3R-molybdenum disulfide (R3m), freestanding sheet, 4 layers
functional: LDA
remark: doubtful
electron affinity: 4.4 eV
measured: MoS2 (P63/mmc): electron affinity = 4 eV

S1 Se1 Sn2 (P2_1/m), freestanding sheet, 1 layer
functional: rev-vdW-DF2
electron affinity: 3.6 eV

Ge1 O4 Si1 (1 0 0) surface (Cmmm), 12.3 Å film
functional: PBEsol
electron affinity: 5.7 eV

LiLaTiO4 (P4/nmm), (100) surface, 7.5 Å film
functional: PBEsol+U
electron affinity: 1.8 eV

Ge2 Si1 Sn1 (11-20) surface (P3m1), 6.2 Å film, hydrogen-capped
functional: PBEsol
electron affinity: 3.2 eV

Ge1 Sb2 Se1 Te3 (R3m), freestanding sheet, 1 layer
functional: HSEsol
remark: doubtful
electron affinity: 4.9 eV

BaBiO2Cl (Cmcm), (100) surface, 5.8 Å film
functional: LDA
electron affinity: 4.0 eV

Cd1 Pb1 Te2 (11-20) surface (R-3m), 11.2 Å film
functional: PBE
electron affinity: 4.6 eV

S1 Se1 Sn1 (P3m1), freestanding sheet, 2 layers
functional: LDA
electron affinity: 5.7 eV

As1 Ga3 P2 (11-20) surface (P3m1), 7.8 Å film
functional: HSE06@PBE
electron affinity: 3.9 eV

Ge3 Si2 Sn1 (1 0 0) surface (I-4m2), 6.1 Å film, hydrogen-capped
functional: HSE06@PBE
electron affinity: 3.2 eV

ScAlN2, (110) film, about 8 Å thick ({100} on the underlying cubic axes), with Lu for the outermost Sc
functional: RPBE
electron affinity: 1.7 eV

Mg3SSe2 (I-4m2), (100) surface, 4.1 Å film
functional: PBEsol
electron affinity: 3.0 eV

rock-salt rubidium chloride (0 0 1) surface, 16.4 Å film
functional: PBE
electron affinity: 1.1 eV
measured: RbCl (Fm-3m): electron affinity = 0.5 eV (film, photoelectric yield with synchrotron radiation)

Ge2 S5 Sc2 (P-3m1), freestanding sheet, 1 layer
functional: rev-vdW-DF2
electron affinity: 5.2 eV

Mo1 Se1 Te1 (P6_3mc), freestanding sheet, 1 layer
functional: LDA
remark: doubtful
electron affinity: 4.4 eV